Computed values

* orthorhombic AgTaS₃(001) slab (Pnma, no. 62), 12.3 Å thick layer: HSE06@PBE electron affinity 4.86 eV
* trigonal PtSeTe (P3m1, no. 156), Sb_Pt center, 16.7% Sb-doped: DFT (PBE) DOS near E_F (about ±0.4 eV) 0.360 states/eV per atom
* monoclinic BiSbS₃ (Cm, no. 8): PET-OMat-S+D3(BJ) (machine-learned potential) cell volume per atom 24.3 Å^3/atom
* orthorhombic Ag₂Ti₂SiGe (Pmn2₁, no. 31), Ti_Ag⁰ center (next to 2 Ag, 3 Ge, 1 Si and 6 Ti), 24-atom supercell, elemental reference states: r2SCAN meta-GGA defect formation enthalpy ΔH_f -1.31 eV
* monoclinic Cd₃HgSe₃S (Pm, no. 6): r2SCAN meta-GGA electron effective mass 0.07 m0
* rhombohedral Ga₂NP (R3m, no. 160): PBE+D4 (remark: doubtful: it includes the strain energy of another functional's geometry) ΔE_f -0.24 eV per atom
* rhombohedral Tl₃SbS₃ (R3m, no. 160): DFT (PBE) hole effective mass (harmonic mean over directions) 0.512 m0 [experiment: hole mass = 0.88 m_e (heavy holes, 10 K, from exciton line shapes in wavelength-modulated reflection)]
* trigonal PtCu₅ (P3̄m1, no. 164): r2SCAN meta-GGA computed band gap E_g 0.00 eV
* monoclinic HfTiTa₂Si₈ (Cm, no. 8): r2SCAN meta-GGA ΔE_f -0.39 eV per atom
* rhombohedral Hf₃Si₃N₈ (R3, no. 146), Vac_N⁰ center (next to 3 Si), 28-atom supercell, elemental reference states: DFT (PBE) (remark: doubtful) defect formation enthalpy ΔH_f 4.47 eV
* GaAlNP (R3m), (11-20) surface, 5.2 Å film: PBE+D4 vacuum work function 4.54 eV
* monoclinic HfSnSe₄ (C2/m, no. 12), 2D sheet, 1 layer thick: HSE06@PBE valence band maximum below the vacuum level 6.22 eV